| Formula | Space group | Functional | Isotropic shear modulus [GPa] | Isotropic Young's modulus [GPa] | Isotropic Poisson's ratio | Elastic constant C11 [GPa] | Elastic constant C12 [GPa] | Elastic constant C13 [GPa] | observed |
|---|---|---|---|---|---|---|---|---|---|
| CdSiP2 | I-42d | vdW-DF2 | 36.7 | 91.9 | 0.253 | 100 | 40.9 | 47.4 | - |
| smithsonite (ZnCO3) | R-3c | BEEF-vdW | 45.6 | 120 | 0.311 | 211 | 96.3 | 59.3 | - |
| delafossite CoPdO2 | R-3m | revPBE+D3 | 87.1 | 230 | 0.320 | 320 | 122 | 136 | - |
| CaTiSiO5 | C2/c | optB86b-vdW | 68.0 | 174 | 0.277 | 202 | 76.9 | 62.2 | - |
| cubic perovskite KNiF$_{3}$ | - | PBE | 38.5 | 98.7 | 0.281 | 138 | 43.4 | 43.4 | shear modulus 45.6 GPa (VRH average of elastic constants of Rousseau et al.), Poisson's ratio 0.273 (perovskite, 298 K, Hill average of measured single-crystal constants, ultrasonic pulse) |
| YAl$_{2}$ | Fd-3m, cubic | HSE06 | 67.1 | 159 | 0.186 | 187 | 33.1 | 33.1 | C11 171 GPa |
| hexagonal CrH | P6$_{3}$/mmc, hexagonal | revPBE | 155 | 382 | 0.234 | 419 | 160 | 135 | - |
| rutile ZnF$_{2}$ | - | LAK | 39.9 | 108 | 0.351 | 146 | 101 | 99.4 | shear modulus 39.4 GPa, Poisson's ratio 0.341 (rutile, 298 K, Hill average of single-crystal constants, ultrasonic pulse), C11 125.5 GPa, C12 91.8 GPa, C13 83 GPa |
| CuSe$_{3}$Br | Pmna, orthorhombic | optB86b-vdW | 13.0 | 32.8 | 0.265 | 74.1 | 12.1 | 23.1 | - |
| wurtzite ZnO | P6$_{3}$mc, hexagonal | revPBE+D3 | 36.8 | 101 | 0.373 | 185 | 114 | 99.7 | shear modulus 46.3 GPa (zincite, single crystal, 298 K, constant electric field), Young's modulus 122 GPa (single crystal), Poisson's ratio 0.357 (wurtzite, single crystal, 293 K, Hill average from single-crystal constants, ultrasonic pulse), C11 209.7 GPa (single crystal, 300 K), C12 121 GPa (wurtzite), C13 104.2 GPa (wurtzite) |
| 2H-SnS2 | P-3m1 | LDA | 23.7 | 58.9 | 0.242 | 134 | 37.0 | 16.6 | - |
| Ca$_{3}$Al$_{2}$Si$_{3}$O$_{12}$ | Ia-3d, cubic | RPBE | 91.0 | 225 | 0.234 | 266 | 78.4 | 78.4 | shear modulus 104 GPa (garnet), Poisson's ratio 0.237 (grossular garnet, 300 K, isotropic average from elastic moduli), C11 318.9 GPa (grossular garnet, single crystal, 300 K), C12 91.2 GPa (grossular, garnet, single crystal, 298 K, 99 mol% grossular) |
| hcp Co | P63/mmc | optB88-vdW | 105 | 272 | 0.295 | 369 | 174 | 123 | shear modulus 75 GPa, Young's modulus 206 GPa (hcp), Poisson's ratio 0.31 (hexagonal), C11 307.1 GPa (single crystal, 300 K), C12 165 GPa (single crystal, 298 K), C13 101.9 GPa (hexagonal, single crystal, 298 K) |
| rock-salt TiC | Fm-3m | PBE+D3 | 193 | 466 | 0.208 | 564 | 118 | 118 | shear modulus 186 GPa (single crystal, 298 K, carbon-deficient, C/Ti 0.91), Young's modulus 451 GPa (NaCl type, 298 K), Poisson's ratio 0.19 (bulk value), C11 524.5 GPa (single crystal, 298 K), C12 113 GPa |
| rhombohedral Bi$_{2}$Se$_{3}$ | R-3m, rhombohedral | r2SCAN | 14.5 | 35.9 | 0.234 | 76.4 | 20.9 | 9.9 | Bi2Se3 (R-3m): Young's modulus 58.6 GPa (film, polycrystalline, (00l)-textured, nanoindentation) |
| zinc-blende HgSe | F-43m, cubic | rVV10 | 10.7 | 29.6 | 0.387 | 50.7 | 40.2 | 40.2 | shear modulus 14.8 GPa (isotropic average of measured elastic constants), Poisson's ratio 0.361 (isotropic average of measured elastic constants), C11 61 GPa (300 K), C12 51 GPa (single crystal) |
| TbN | Fm-3m | HSEsol | 136 | 326 | 0.199 | 372 | 85.1 | 85.1 | - |
| tetragonal Mo$_{2}$N | - | r2SCAN+rVV10 | 96.9 | 264 | 0.365 | 581 | 165 | 253 | Mo2N (fcc, Fm-3m): Young's modulus 401 GPa (film, nanoindentation) |
| mullite-type BiMn$_{2}$O$_{5}$ | - | B3LYP | 70.7 | 179 | 0.266 | 143 | 97.5 | 63.7 | - |
| epsilon-FeSi | - | RPBE | 137 | 336 | 0.230 | 367 | 128 | 128 | shear modulus 116.5 GPa (ultrasonic interferometry with synchrotron X-rays), Young's modulus 310 GPa, C11 316.7 GPa (single crystal, 300 K), C12 112.9 GPa (single crystal, 292.8 K, ultrasonic pulse-echo) |
| NaLiHSiB3O8 | P21/c | MS2 | 37.9 | 93.4 | 0.232 | 126 | 30.0 | 11.3 | - |
| m-ZrO$_{2}$ | - | vdW-DF-cx | 91.6 | 231 | 0.260 | 286 | 159 | 74.0 | shear modulus 96.3 GPa (monoclinic, polycrystal, 298 K), Young's modulus 244 GPa (powder, compiled measurements extrapolated to zero porosity), Poisson's ratio 0.3 (monoclinic, ceramic) |
| AlB2-type TiB2 | P6/mmm | LAK | 274 | 611 | 0.113 | 689 | 61.6 | 104 | shear modulus 259 GPa (hexagonal, average shear modulus), Young's modulus 530 GPa (powder, reinforcement particulate), Poisson's ratio 0.11 (AlB2 type), C11 654.5 GPa (single crystal, 300 K, rectangular parallelepiped resonance), C12 48 GPa (single crystal, dynamic resonance), C13 99 GPa (hexagonal) |
| ZrSiS | P4/nmm | HSEsol | 107 | 259 | 0.212 | 293 | 81.5 | 84.8 | - |
| Ti2AlN | P63/mmc | HSE06 | 136 | 325 | 0.193 | 362 | 75.7 | 97.5 | shear modulus 120 GPa (211 MAX phase), Young's modulus 286 GPa (MAX phase, hexagonal), Poisson's ratio 0.18 (MAX phase, hexagonal) |
| sinoite (Si$_{2}$ON$_{2}$) | - | PBEsol | 92.6 | 223 | 0.203 | 296 | 72.6 | 46.9 | shear modulus 90.6 GPa (polycrystal, 100% dense, ultrasonic pulse-echo overlap and resonance), Young's modulus 230 GPa (ceramic, extrapolated to zero porosity, MgO additive, ultrasonic phase comparison), Poisson's ratio 0.2 (ceramic, hot pressed with 5 wt% MgO, 99% dense) |
| scheelite-type BaMoO$_{4}$ | - | LDA | 26.6 | 71.1 | 0.336 | 109 | 70.5 | 52.5 | - |
| spinel Co$_{3}$O$_{4}$ | - | LAK | 91.2 | 241 | 0.319 | 302 | 180 | 180 | shear modulus 83.7 GPa (polycrystal, 295 K, resonant ultrasound spectroscopy), Young's modulus 219 GPa (polycrystal, 295 K, resonant ultrasound spectroscopy), Poisson's ratio 0.308 (polycrystal, 295 K, resonant ultrasound spectroscopy) |
| zircon DyVO$_{4}$ | - | vdW-DF-cx | 51.7 | 138 | 0.337 | 259 | 50.6 | 86.8 | C11 242 GPa, C12 50 GPa |
| tetragonal zircon BiVO4 | I41/amd | r2SCAN | 37.9 | 103 | 0.362 | 206 | 46.4 | 91.2 | - |
| orthorhombic BeSiN$_{2}$ | Pna2$_{1}$, orthorhombic | OFR2 | 174 | 415 | 0.192 | 495 | 122 | 77.6 | - |
| orthorhombic CaSnO$_{3}$ | - | r2SCAN+rVV10 | 89.9 | 229 | 0.275 | 309 | 105 | 126 | shear modulus 88 GPa (powder, ultrasonic interferometry) |